First-principles data

trigonal Sn3S5Se [P3m1], ε_[11-20] = +2%, uniaxial
functional: PBE+D3(BJ)
mean atomic volume: 23.2 Å^3/atom

CuBiS2 [Pnma]
functional: PET-OMat-S (machine-learned potential)
mean atomic volume: 22.4 Å^3/atom
experiment: volume 21.85 Å³/atom (diffraction)

CaIn [Pm-3m], +1% uniaxial strain along [111]
functional: GGA-PBE
mean atomic volume: 29.2 Å^3/atom

hexagonal W3TiS4Se4 [P-6m2]
functional: GFN1-xTB (tight binding)
mean atomic volume: 17.6 Å^3/atom

hexagonal SrIn2P2 [P6_3/mmc], ε_[0001] = -1.5%, uniaxial
functional: MACE-MPA-0 (machine-learned potential)
mean atomic volume: 26.7 Å^3/atom
experiment: unstrained SrIn2P2 (P63/mmc): volume 25.86 Å³/atom (90 K, diffraction)

BiSb3Te6 [R3m], +2.4% uniaxial strain along [1-100]
functional: PET-MAD-S 1.6+D3(BJ) (machine-learned potential)
mean atomic volume: 33.6 Å^3/atom

body-centered cubic Pb
functional: PBEsol+D3(BJ)
mean atomic volume: 28.3 Å^3/atom
experiment: Pb (Fm-3m): volume 30.33 Å³/atom (diffraction)

B19 WIr
functional: GGA-PBE
mean atomic volume: 15.2 Å^3/atom
experiment: volume 14.78 Å³/atom (diffraction)